FeSi-type CoGe, biaxially strained by -2.4% in the (001) plane
functional: PET-OMat-S (machine-learned potential)
average volume per atom: 12.2 A^3/atom

Cs3RbBr4 in Im-3m
functional: PET-MAD-S 1.6 (machine-learned potential)
average volume per atom: 39.4 A^3/atom

trigonal VMo2Si3C6 in P3m1, #156
functional: GGA-PBEsol
average volume per atom: 11.2 A^3/atom

Sr2CrNbO6 in C2/m, spins alternating (001) planes
functional: GGA-PBEsol
average volume per atom: 12.0 A^3/atom

Al2PAs in R3m, -0.8% biaxial strain in the (10-10) plane
functional: mBEEF
average volume per atom: 21.3 A^3/atom

rhombohedral BaGa2Al2O7 in R32, #155
functional: r²SCAN
average volume per atom: 18.2 A^3/atom

orthorhombic Ti5Co6Cu in Immm, #71
functional: HSE06
average volume per atom: 12.3 A^3/atom

cubic Xe in Im-3m, #229, pressurized to 1 GPa
functional: r²SCAN+D3(BJ)
average volume per atom: 52.0 A^3/atom

tetragonal ordered Sr0.5Ca0.5WO4 in I-4, #82
functional: HSE06
average volume per atom: 14.1 A^3/atom

tetragonal Mg4Pd3In in P4/mmm, #123
functional: PET-MAD-S 1.6 (machine-learned potential)
average volume per atom: 17.0 A^3/atom

Sr3MoS6 in P21/c
functional: r²SCAN
average volume per atom: 25.1 A^3/atom

CdHg5S5Se in P3m1
functional: HSE06
average volume per atom: 26.5 A^3/atom

trigonal ordered Hf1.5Ti0.5BiAs in P-3m1, #164, ordered P-3m1 structure with 0% unlike-atom pairs
functional: PET-MAD-S 1.6 (machine-learned potential)
average volume per atom: 21.7 A^3/atom

K2NiF4-type Ca2GeO4
functional: rigid-ion Morse (force field)
average volume per atom: 11.7 A^3/atom
measured: Ca2GeO4 (Pnma): volume = 14.46 Å³/atom (295 K, diffraction)

In2SSe2 in P-3m1
functional: rev-vdW-DF2
average volume per atom: 25.1 A^3/atom

monoclinic Pt2AgNiSi4 in Pm, #6, biaxially strained by +1.5% in the (001) plane
functional: MACE-MPA-0 (machine-learned potential)
average volume per atom: 15.0 A^3/atom

Cs2MnI6 in Fm-3m
functional: SevenNet-l3i5 (machine-learned potential)
average volume per atom: 44.8 A^3/atom

monoclinic SnZrSe2Te2 in Cm, #8, biaxially strained by -2.4% in the (100) plane
functional: rev-vdW-DF2
average volume per atom: 28.5 A^3/atom

LiZnInSe3 in Cm
functional: MACE-MPA-0+D3(BJ) (machine-learned potential)
average volume per atom: 24.6 A^3/atom

LiLuTe2 in R-3m
functional: GGA-PBEsol
average volume per atom: 26.6 A^3/atom

tetragonal AgPtCuAl5 in P4mm, #99
functional: EAM (force field)
remark: doubtful: it relaxed to a cell whose proportions differ from the given one's by over 8%
average volume per atom: 15.7 A^3/atom

orthorhombic PtAgCuAl in Pmmm, #47
functional: r²SCAN
average volume per atom: 14.4 A^3/atom

monoclinic Ba2Bi2O7 in C2/m, #12, biaxially strained by -1.2% in the (010) plane
functional: GGA-PBEsol
average volume per atom: 21.2 A^3/atom

rhombohedral ScGaMgO4 in R3m, #160
functional: r²SCAN
average volume per atom: 11.3 A^3/atom